Simulation summary

r2SCAN run on Ba4Zr3SnO12 [P4/mmm, No. 123], neutral missing zirconium atom (VZr) (site 1 of 2), 40-atom cell finished: average nearest-neighbor outward relaxation at the defect site = 0.086 angstrom, displacement d_max of the most displaced host atom = 0.158 angstrom
MACE-MPA-0 (machine-learned potential) run on MnSiSb2 [P3m1] (remark: doubtful: it relaxed to a cell whose proportions differ from the given one's by over 8%) finished: ΔEf = 0.32 eV per atom
PET-OMAD-S (machine-learned potential) run on MgCdHgTe3 [Imm2, No. 44] finished: average volume per atom = 34.1 Å³ per atom
LDA run on Nb2MoN3 [Cmcm, No. 63], (100) surface, 4.4 Å film finished: density of states within about 0.2 eV of the Fermi energy = 0.948 states/eV per atom
PBEsol run on YCu2Er [Fm-3m, No. 225] finished: lattice parameter a = 6.824 angstrom, density ρ = 8.011 g/cm³, average nearest-neighbour interatomic distance = 2.955 angstrom, minimum atomic pair distance r_min = 2.955 angstrom
PBE run on hexagonal lanthanum chloride [P63/m, No. 176], (0001) surface, 4.4 Å film finished: computed band gap = 4.55 eV; vs measured: bulk LaCl3 (P63/m): band gap 7.0 eV
PW91 run on ordered Mg0.5Zn0.5O [P3m1, No. 156], neutral zinc antisite on the magnesium site (ZnMg) (site 2 of 2), 32-atom cell, from the pure elements (remark: doubtful: it includes the strain energy of another functional's geometry) finished: formation energy E_f = 2.41 eV
LDA run on Hf2Si (dihafnium silicide), (101) film, about 10 Å thick, with Ge for the outermost Si finished: average nearest-neighbour interatomic distance = 2.682 angstrom, out-of-plane distance between the outermost atoms = 8.473 angstrom, distance from a substituted site to the nearest host atom in the film = 2.703 angstrom
SevenNet-0 (machine-learned potential) run on GeSiO4 [P21/c], (010) surface, 6.6 Å film finished: surface energy per unit area = 0.85 J m⁻²
PBEsol run on layered hexagonal aluminum nitride, carbon-on-nitrogen substitution (CN), 1 in 24 finished: substitutional energy = 4.63 eV
MACE-MPA-0 (machine-learned potential) run on CaPbZrTiO6 [Pm] (remark: doubtful: it relaxed to a cell whose proportions differ from the given one's by over 8%) finished: ΔEf = -2.91 eV per atom
r2SCAN run on sinoite (disilicon dinitride oxide), germanium-on-silicon substitution (GeSi), 1 in 12 (remark: doubtful) finished: substitutional energy = 3.04 eV
PBE+D3(BJ) run on Hf3S4Se2 [C2/m, No. 12] finished: lattice parameter a = 13.38 angstrom, lattice parameter b = 3.645 angstrom, lattice parameter c = 8.628 angstrom, density ρ = 6.713 g/cm³, average nearest-neighbour interatomic distance = 2.561 angstrom, interaxial angle β in the conventional cell = 105.0 degrees
HSE06 run on TiSiO4 (titanium orthosilicate) [P21, No. 4] finished: computed lowest direct bandgap = 5.827 eV
SCAN run on BaAl4 [I4/mmm], under +1.5% of biaxial strain in the (001) plane finished: density of states within about 0.4 eV of the Fermi energy = 0.255 states/eV per atom
r2SCAN run on WCrPN [P3m1, No. 156] (remark: doubtful: it includes the strain energy of another functional's geometry) finished: ΔEf = -0.22 eV per atom
PBE run on ordered Mg0.5Cd0.5S [P3m1, No. 156] finished: lattice parameter a = 4.123 angstrom, lattice parameter c = 6.674 angstrom, density ρ = 3.395 g/cm³, average nearest-neighbour interatomic distance = 2.494 angstrom, minimum atomic pair distance r_min = 2.469 angstrom
PET-OMat-S (machine-learned potential) run on TiAl (titanium aluminide) [P-3m1, No. 164], (10-10) surface, 7.7 Å film finished: surface energy per unit area = 1.38 J m⁻²
LDA run on MoTe2 (molybdenum ditelluride) [P21/m, No. 11], sheet, 2 layers finished: density of states within about 0.2 eV of the Fermi energy = 0.322 states/eV per atom
LDA run on PdAu [R-3m, No. 166], zinc-on-gold substitution (ZnAu), 1 in 16 finished: density of states within about 0.4 eV of the Fermi energy = 0.594 states/eV per atom
PBE+D3 run on In6Se5S [Cm, No. 8], neutral missing selenium atom (VSe) (site 3 of 5), 36-atom cell, from the pure elements (remark: doubtful: it includes the strain energy of another functional's geometry) finished: formation energy E_f = 2.16 eV
PBE run on ordered Cd0.2Zn0.8S0.8Se0.2 [R3m, No. 160], (11-20) surface, 7.9 Å film finished: surface energy per unit area = 0.27 J m⁻²
LDA run on Fe2GaAs [P21, No. 4] finished: ΔEf = -0.25 eV per atom
HSE06+D3(BJ) run on In2GaAs2Sb [Imm2], (010) surface, 12.9 Å film finished: computed band gap = 1.15 eV